Calculated properties

anatase TiO2 (I41/amd) / MACE-MPA-0 (machine-learned potential) / V/N 11.8 Å3/atom; vs experimental value: volume = 12.01 Å³/atom (diffraction)
SnSSe (P-6m2) / DFT (LDA) / V/N 21.8 Å3/atom